Be₄NiO₅ in Pmn2₁, orthorhombic by r2SCAN+U -> net magnetic moment 0.0 μB per atom
La2Th3 in I4/mmm by r2SCAN+rVV10 -> shear modulus 28.5 GPa, Young's modulus 69 GPa
Ti₃MoAl₂ in P4/mmm, tetragonal by r2SCAN -> density 5.05 g/cm³, energy above competing phases 51 meV/atom, cohesive energy 4.84 eV/atom, states at Fermi level 0.55 per eV per atom
BiCuNi₂O₆ in R3, rhombohedral by r2SCAN+U+rVV10 -> formation energy -1.0 eV per atom
Zn₁₁Fe₂O₁₄ in P2/m, monoclinic by r2SCAN+U -> largest atomic moment 4.06 μB, magnetisation 0.00 T, lead of parallel spins over the best other order -83 meV per magnetic atom
Ca₂ScAsS₂ in I4/mmm, tetragonal by r2SCAN+rVV10 -> density 3.34 g/cm³, energy above competing phases 21 meV/atom, cohesive energy 5.15 eV/atom, states at Fermi level 0.04 per eV per atom
PIO₄ in I4̄, tetragonal by r2SCAN -> shear modulus 32 GPa, Young's modulus 78 GPa
Mn₂Ni₂GaAs in P2₁/m, monoclinic, (111) surface by r2SCAN -> work function 4.2 eV
BiCu₄O₃ in P1̄, triclinic by r2SCAN+rVV10 -> formation energy -0.6 eV per atom
Nb₂Te₅ in P3̄m1, trigonal by r2SCAN+rVV10 -> volume 29 Å³ per atom
Ti₂O₃ in Immm, orthorhombic by HSE06 -> theoretical band gap 1.5 eV [experiment: Ti2O3 (corundum, R-3c): band gap 0.1 eV (approximate, low-temperature insulating phase)]
NiWO4 in P312 by r2SCAN+U -> volume 10 Å³ per atom [experiment: NiWO4 (P2/c): volume 10.65 Å³/atom (diffraction)]
Mg₄Ni₂TcO₈ in Pmmn, orthorhombic by r2SCAN+U -> bulk modulus 153 GPa
Co₄Sn₅ in Fmmm, orthorhombic by r2SCAN -> largest atomic moment 1.21 μB, magnetisation 0.00 T, size of the spin polarisation at Fermi level 0.00 %, lead of parallel spins over the best other order -27 meV per magnetic atom
CrPt2 in I4/mmm by r2SCAN -> formation energy -0.4 eV per atom
Cs₂MnI₂Cl₄ in I4/mmm, tetragonal by HSE06 -> theoretical least direct gap 1.64 eV, density 3.76 g/cm³